TPSS run on β-elemental tin (space group I41/amd), -1.2% [100] uniaxial strain finished: volume = 27.6 Å³/atom; vs measured: unstrained Sn (I41/amd): volume 27.06 Å³/atom (298 K, diffraction)